Calculated properties

r2SCAN+DMFT at 600 K with a fixed double counting gives Mn2FeGa (Imm2) a DMFT-calculated visible light transmission (VLT) through a 10 nm metal layer of 22 %, a calculated paramagnetic-state gap in the dynamical mean-field theory calculation of optical properties of 0.0 eV, a conductivity spectral weight from 0 to 0.5 eV in DMFT, normalised to its band-theory value of 60 %, an optical absorption coefficient α at λ = 5000 nm (DMFT) of 24.4 per μm, a reflectance at a wavelength of 5000 nm from dynamical mean-field theory of 81 % and a DMFT solar absorptance of a flat surface of 38.6 %. r2SCAN+DMFT at 600 K with a fixed double counting predicts that Ga₃Co₂ (P3̄m1) has a DMFT-calculated visible light transmission (VLT) through a 10 nm metal layer of 28 %, a calculated paramagnetic-state gap in the dynamical mean-field theory calculation of optical properties of 0.0 eV, a conductivity spectral weight from 0 to 0.5 eV in DMFT, normalised to its band-theory value of 84 %, an optical absorption coefficient α at λ = 5000 nm (DMFT) of 40.0 per μm, a reflectance at a wavelength of 5000 nm from dynamical mean-field theory of 92 % and a DMFT solar absorptance of a flat surface of 48.4 %. r2SCAN+DMFT at 600 K with a fixed double counting gives Co₄NdB (P6/mmm) (remark: 4f levels left out) a DMFT-calculated visible light transmission (VLT) through a 10 nm metal layer of 21 %, a calculated paramagnetic-state gap in the dynamical mean-field theory calculation of optical properties of 0.0 eV, a conductivity spectral weight from 0 to 0.5 eV in DMFT, normalised to its band-theory value of 90 %, an optical absorption coefficient α at λ = 5000 nm (DMFT) of 29.4 per μm, a reflectance at a wavelength of 5000 nm from dynamical mean-field theory of 85 % and a DMFT solar absorptance of a flat surface of 36.9 %. Experiment gives Fe4NaSb12 (Im-3) a band gap of 0 eV (a metal, no gap). r2SCAN+DMFT at 600 K with no U on the anions and a fixed double counting gives Fe₄NaSb₁₂ (Im3̄) a DMFT-calculated visible light transmission (VLT) through a 10 nm metal layer of 13 %, a calculated paramagnetic-state gap in the dynamical mean-field theory calculation of optical properties of 0.0 eV, a conductivity spectral weight from 0 to 0.5 eV in DMFT, normalised to its band-theory value of 72 %, an optical absorption coefficient α at λ = 5000 nm (DMFT) of 17.7 per μm, a reflectance at a wavelength of 5000 nm from dynamical mean-field theory of 76 % and a DMFT solar absorptance of a flat surface of 45.3 %. In experiments on Fe3Si (Fm-3m), the band gap is 0 eV (metallic, no gap). r2SCAN+DMFT at 600 K with a fixed double counting predicts that triiron silicide (Fe₃Si) (I4̄2m) has a DMFT-calculated visible light transmission (VLT) through a 10 nm metal layer of 25 %, a calculated paramagnetic-state gap in the dynamical mean-field theory calculation of optical properties of 0.0 eV, a conductivity spectral weight from 0 to 0.5 eV in DMFT, normalised to its band-theory value of 79 %, an optical absorption coefficient α at λ = 5000 nm (DMFT) of 28.4 per μm, a reflectance at a wavelength of 5000 nm from dynamical mean-field theory of 84 % and a DMFT solar absorptance of a flat surface of 41.5 %. r2SCAN+DMFT at 600 K with a fixed double counting predicts that τ-Co₂₁Nb₂B₆ has a DMFT-calculated visible light transmission (VLT) through a 10 nm metal layer of 19 %, a calculated paramagnetic-state gap in the dynamical mean-field theory calculation of optical properties of 0.0 eV, a conductivity spectral weight from 0 to 0.5 eV in DMFT, normalised to its band-theory value of 89 %, an optical absorption coefficient α at λ = 5000 nm (DMFT) of 32.3 per μm, a reflectance at a wavelength of 5000 nm from dynamical mean-field theory of 86 % and a DMFT solar absorptance of a flat surface of 38.1 %. r2SCAN+DMFT at 600 K with a fixed double counting gives CuCo₈Zr₃ (R3m) a DMFT-calculated visible light transmission (VLT) through a 10 nm metal layer of 17 %, a calculated paramagnetic-state gap in the dynamical mean-field theory calculation of optical properties of 0.0 eV, a conductivity spectral weight from 0 to 0.5 eV in DMFT, normalised to its band-theory value of 99 %, an optical absorption coefficient α at λ = 5000 nm (DMFT) of 27.5 per μm, a reflectance at a wavelength of 5000 nm from dynamical mean-field theory of 83 % and a DMFT solar absorptance of a flat surface of 34.5 %. PBEsol+DMFT at 600 K with no U on the anions predicts that BaCoTeO6 (P312) (remark: as a metal, which may be false) has a DMFT-calculated visible light transmission (VLT) through a 10 nm metal layer of 73 %, a conductivity spectral weight from 0 to 0.5 eV in DMFT, normalised to its band-theory value of 19 %, a DMFT-calculated solar-weighted absorptance of the optically smooth metal of 80 %, an optical absorption coefficient α at λ = 633 nm (DMFT) of 11.2 per μm, a reflectance at a wavelength of 633 nm from dynamical mean-field theory of 19 % and a PM-state gap in the DMFT optical-response calculation of 0.0 eV. Experiment gives Fe2CsAs2 (I4/mmm) a band gap of 0 eV (122-type iron pnictide, metallic, no gap). r2SCAN+DMFT at 600 K with no U on the anions and a fixed double counting predicts that Fe₂CsAs₂ (I4/mmm) (remark: as a metal, which may be false) has a DMFT-calculated visible light transmission (VLT) through a 10 nm metal layer of 49 %, a calculated paramagnetic-state gap in the dynamical mean-field theory calculation of optical properties of 0.0 eV, a conductivity spectral weight from 0 to 0.5 eV in DMFT, normalised to its band-theory value of 74 %, an optical absorption coefficient α at λ = 5000 nm (DMFT) of 14.9 per μm, a reflectance at a wavelength of 5000 nm from dynamical mean-field theory of 63 % and a DMFT solar absorptance of a flat surface of 60.1 %. r2SCAN+DMFT at 600 K with a fixed double counting gives GaCo₂Fe₈ (C2/m) a DMFT-calculated visible light transmission (VLT) through a 10 nm metal layer of 20 %, a calculated paramagnetic-state gap in the dynamical mean-field theory calculation of optical properties of 0.0 eV, a conductivity spectral weight from 0 to 0.5 eV in DMFT, normalised to its band-theory value of 70 %, an optical absorption coefficient α at λ = 5000 nm (DMFT) of 32.2 per μm, a reflectance at a wavelength of 5000 nm from dynamical mean-field theory of 86 % and a DMFT solar absorptance of a flat surface of 32.1 %. r2SCAN+DMFT at 600 K with a fixed double counting predicts that CsCl-type iron rhodium has a DMFT-calculated visible light transmission (VLT) through a 10 nm metal layer of 16 %, a calculated paramagnetic-state gap in the dynamical mean-field theory calculation of optical properties of 0.0 eV, a conductivity spectral weight from 0 to 0.5 eV in DMFT, normalised to its band-theory value of 52 %, an optical absorption coefficient α at λ = 5000 nm (DMFT) of 35.8 per μm, a reflectance at a wavelength of 5000 nm from dynamical mean-field theory of 87 % and a DMFT solar absorptance of a flat surface of 27 %. r2SCAN+DMFT at 600 K with a fixed double counting gives Ho2Co15Ni2 (R-3m) (remark: 4f levels left out) a DMFT-calculated visible light transmission (VLT) through a 10 nm metal layer of 22 %, a calculated paramagnetic-state gap in the dynamical mean-field theory calculation of optical properties of 0.0 eV, a conductivity spectral weight from 0 to 0.5 eV in DMFT, normalised to its band-theory value of 85 %, an optical absorption coefficient α at λ = 5000 nm (DMFT) of 39.7 per μm, a reflectance at a wavelength of 5000 nm from dynamical mean-field theory of 89 % and a DMFT solar absorptance of a flat surface of 32.4 %. PBEsol+DMFT at 600 K with no U on the anions gives Bi₂ZnFe₂O₁₀H₂ (P2₁/c) (remark: as a metal, which may be false) a DMFT-calculated visible light transmission (VLT) through a 10 nm metal layer of 70 %, a conductivity spectral weight from 0 to 0.5 eV in DMFT, normalised to its band-theory value of 27 %, a DMFT-calculated solar-weighted absorptance of the optically smooth metal of 79 %, an optical absorption coefficient α at λ = 633 nm (DMFT) of 17.0 per μm, a reflectance at a wavelength of 633 nm from dynamical mean-field theory of 19 % and a PM-state gap in the DMFT optical-response calculation of 0.0 eV.